## AlIn6As7 (I-4m2), [110] axis strained uniaxially by -3%
DFT (PBEsol) results
average strain perpendicular to the loading direction: 1.102 %

## Ge3Si (P-3m1)
GFN1-xTB (tight binding) results
softest optical mode frequency at q = 0 (negative if unstable): 46.87 cm⁻¹

## NbBiLi2O6 (R3)
PET-OMat-S (machine-learned potential) results
mean atomic volume: 11.6 Å3/atom

## CdGeSb2Se5 (P3m1), +1% biaxial strain parallel to (0001)
HSE06@PBE results
remark: doubtful: the step to a band edge, which was taken from another method's bands, may not hold here
calculated VBM–CBM gap: 0.47 eV

## Ti2CaBaO6 (P4/mmm), +1.5% biaxial strain parallel to (001)
rigid-ion Morse (force field) results
remark: without LO-TO splitting
maximum zone-center phonon frequency (no LO-TO splitting): 772 cm⁻¹

## Ta3Si (Pm-3n), on the lattice of V3Si
DFT (PBEsol) results
softest optical mode frequency at q = 0 (negative if unstable): 117.9 cm⁻¹

## PdPt (Fd-3m)
LAK results
remark: doubtful
near-Fermi-level density of states (DOS, window half-width ≈ 0.4 eV): 1.444 states/eV per atom

## L10 NiPd (P4/mmm)
DFT (PBEsol) results
near-Fermi-level density of states (DOS, window half-width ≈ 0.2 eV): 1.638 states/eV per atom
Fermi-surface average of vF: 2.827 10⁵ m/s
spin polarisation in the vicinity of the Fermi level: -73.29 %
maximum local spin moment: 0.779 Bohr magnetons

## Ga4S3Te3 (C2/m), on the lattice of As4S3Te3
r²SCAN+rVV10 results
near-Fermi-level density of states (DOS, window half-width ≈ 0.2 eV): 0.188 states/eV per atom

## CrSnO5 (Pm)
DFT (PBEsol) results
formation enthalpy: -1.44 eV atom⁻¹

## TiZrBa2O6 (Fm-3m)
DFT (PBEsol) results
mean atomic volume: 13.6 Å3/atom

## TiZrSiGe (Pmmm)
DFT (PBEsol) results
formation enthalpy: -0.59 eV atom⁻¹

## Sr2SeSO2 (Cc), +3% biaxial strain parallel to (001)
GLLB-SC results
calculated min. direct gap: 2.881 eV

## Fe2TiHfH2 (Amm2)
MACE-MPA-0 (machine-learned potential) results
remark: without LO-TO splitting
maximum zone-center phonon frequency (no LO-TO splitting): 1098 cm⁻¹

## TlNiGaF6 (P-31c)
PBE+U results
maximum local spin moment: 1.860 Bohr magnetons

## L10 CoPt (P4/mmm), spins alternating (001) planes
DFT (PBE) results
mean atomic volume: 13.4 Å3/atom
experiment: CoPt (P4/mmm): volume 13.34 Å³/atom (diffraction)

## NbFeSe4 (P2/m), external pressure of 1 GPa
DFT (PBEsol) results
calculated VBM–CBM gap: 0.00 eV

## Ni3Co3Ru2 (P-4m2), constrained to the Fe2Co3Ni3 lattice
DFT (PBE) results
calculated VBM–CBM gap: 0.00 eV

## MgCdTe2 (P3m1), +0.8% biaxial strain parallel to (0001)
DFT (PBEsol) results
mean atomic volume: 34.1 Å3/atom

## Sr2ZrSnO6 (P4/mmm)
DFT (PBEsol) results
mean atomic volume: 13.7 Å3/atom

## RuLiP (P-62m)
DFT (PBEsol) results
mean atomic volume: 12.4 Å3/atom

## Nb3Al3N8 (Pm)
SevenNet-l3i5 (machine-learned potential) results
shear modulus (VRH average): 42.04 GPa
Young's modulus E in the Hill approximation: 112.6 GPa
ν (Hill average): 0.340
polycrystalline longitudinal sound velocity: 6.512 km/s
shear sound speed (polycrystalline): 3.207 km/s
Debye characteristic temperature from elastic data: 448.1 K

## TiHfPb2O6 (P4/mmm)
TPSS results
electron effective mass m*: 0.78 mₑ

## Mn2PI (R-3m)
DFT (PBEsol) results
maximum local spin moment: 3.603 Bohr magnetons